First-principles data

crystal & space group & system & theory & atomic volume [Å³/atom] & experiment \\
\hline
Ta2Mo3B4 & P-4m2 & no spin & DFT (PBE) & 11.4 & - \\
ordered Rb₀.₅K₁.₅S & Pn3̄m, no. 224 & - & r²SCAN+rVV10 & 34.6 & - \\
Cs₂Pt₃Te₂O₁₂ & P1̄, no. 2 & - & DFT (r2SCAN) & 18.8 & - \\
Mg₂NiMnO₄ & Cc, no. 9 & - & r²SCAN+U & 9.7 & - \\
CsTbCdTe₃ & Cmcm, no. 63 & - & DFT (r2SCAN) & 38.5 & volume 37.03 Å³/atom (293 K, diffraction) \\
Li₂Ni₆B & P4/mmm, no. 123 & - & DFT (r2SCAN) & 10.6 & - \\
LiLuO₂ & Pbca, no. 61 & - & hybrid DFT (HSE06) & 11.7 & - \\
RbTlBr3 & C2/m & - & r²SCAN+rVV10 & 33.2 & - \\
GdMgNi₄ & F4̄3m, no. 216 & - & DFT (r2SCAN) & 14.1 & - \\
Cs₂Pd₃Se₄ & Fmmm, no. 69 & - & HSEsol & 28.5 & - \\
Fe₄AlSi₃ & R3, no. 146 & - & DFT (PBEsol) & 10.9 & - \\
CsLaCdTe3 & Cmcm & - & HSEsol & 39.2 & volume 39.28 Å³/atom (293 K, diffraction) \\
potassium nickel trichloride (KNiCl₃) & Pnma, no. 62 & - & r²SCAN+U+rVV10 & 21.8 & KNiCl3 (P63cm): volume 23.80 Å³/atom (diffraction) \\
La₂LuAlO₆ & P2₁/c, no. 14 & spin-restricted & DFT (r2SCAN) & 12.8 & - \\
LiFe2OF5 & Cm & - & PBE+U & 12.6 & - \\
Tl₃TiOBr₅ & P1, no. 1 & - & r²SCAN+rVV10 & 28.9 & - \\